{"formula": "Ba2FeReO6", "sg": "P-6m2, hexagonal", "xc": "r²SCAN", "formation enthalpy [eV atom⁻¹]": -2.34}
{"formula": "AuInSn", "sg": "F-43m, cubic", "xc": "r²SCAN", "total magnetic moment per atom [Bohr magnetons per atom]": 0.00}
{"formula": "NaLiAg2I4", "sg": "P2/m, monoclinic", "xc": "r²SCAN", "average volume per atom [Å3/atom]": 29.5}
{"formula": "β-Ag2MoO4", "xc": "r²SCAN", "total magnetic moment per atom [Bohr magnetons per atom]": 0.00}
{"formula": "Hf2Br6Cl", "sg": "C2/m, monoclinic", "xc": "r2SCAN+rVV10", "crystallographic density D_x [g/cm^3]": 5.37, "E_compound − E_competing phases [meV/atom]": 21, "cohesive energy per atom [eV atom⁻¹]": 4.22}
{"formula": "CeB3N4", "sg": "P-62c, hexagonal", "xc": "PBE", "total magnetic moment per atom [Bohr magnetons per atom]": 0.00}
{"formula": "CsMgI3", "sg": "P63/mmc", "xc": "r2SCAN+rVV10", "shear modulus [GPa]": 5, "Young's modulus (Y) [GPa]": 13}
{"formula": "CsCrO2", "sg": "C2/m, monoclinic", "xc": "r2SCAN+U", "total magnetic moment per atom [Bohr magnetons per atom]": 0.00}
{"formula": "Ti2H", "sg": "Pn-3m, cubic", "xc": "r²SCAN", "crystallographic density D_x [g/cm^3]": 4.26, "cohesive energy per atom [eV atom⁻¹]": 4.14, "density of states at the Fermi level [per eV per atom]": 0.723}
{"formula": "Ca2CoO2Br2", "sg": "I4/mmm, tetragonal", "xc": "r2SCAN+U+rVV10", "average volume per atom [Å3/atom]": 18.2}
{"formula": "CsTbS2", "sg": "R-3m, rhombohedral", "xc": "PBE", "formation enthalpy [eV atom⁻¹]": -1.85}
{"formula": "KLiMg2H6", "sg": "P-31m, trigonal", "xc": "an optimally tuned hybrid (PBE-based)", "excess of the minimum direct energy gap over E_g as predicted by the optimally tuned hybrid [eV]": 0.30, "tuned fraction of short-range exact exchange [%]": 43.7, "WF spread Ω for the orbital used to tune the hybrid [Å²]": 3.90}
{"formula": "Na4ScO2F3", "sg": "R-3m", "xc": "HSE06", "computed E_g (direct) [eV]": 6.18}
{"formula": "Rb4(O2)3", "sg": "R3c", "xc": "r²SCAN", "average volume per atom [Å3/atom]": 19.6, "measured": "Rb4(O2)3 (I-43d): volume 20.03 Å³/atom (diffraction)"}
{"formula": "MnO(OH)2", "sg": "Cc, monoclinic", "xc": "r2SCAN+U+rVV10", "crystallographic density D_x [g/cm^3]": 3.86, "E_compound − E_competing phases [meV/atom]": 75, "measured": "MnO(OH)2 (amorphous): density 2.58 g/cm³"}
{"formula": "Ra2Sr(O2)3", "sg": "C2/m, monoclinic", "xc": "HSE06", "computed band gap E_g [eV]": 4.04}
{"formula": "TiRuOsGe", "sg": "F-43m, cubic", "xc": "r²SCAN", "average volume per atom [Å3/atom]": 13.9}
{"formula": "BeCN2", "sg": "Fdd2, orthorhombic", "xc": "r²SCAN", "average volume per atom [Å3/atom]": 9.5}
{"formula": "Fe3VO6", "sg": "P-1", "xc": "r2SCAN+U", "formation enthalpy [eV atom⁻¹]": -1.86}
{"formula": "Mn5Fe2S8", "sg": "Amm2", "xc": "r²SCAN", "highest magnetic moment on any atom [Bohr magnetons]": 4.16, "J_s [T]": 0.18, "FM stabilisation energy against the most favourable competing order [meV per magnetic atom]": -353}
{"formula": "ReMnB", "sg": "P6222, hexagonal", "xc": "r²SCAN", "total magnetic moment per atom [Bohr magnetons per atom]": 0.00}
{"formula": "rock-salt LaP", "xc": "r2SCAN+rVV10", "average volume per atom [Å3/atom]": 27.7, "measured": "volume 27.18 Å³/atom (diffraction)"}
{"formula": "CaGe2F6", "sg": "Pmn21", "xc": "PBE", "crystallographic density D_x [g/cm^3]": 2.33, "cohesive energy per atom [eV atom⁻¹]": 4.54}
{"formula": "TlVCl3", "sg": "P63/mmc, hexagonal", "xc": "r2SCAN+U+rVV10", "average volume per atom [Å3/atom]": 24.4}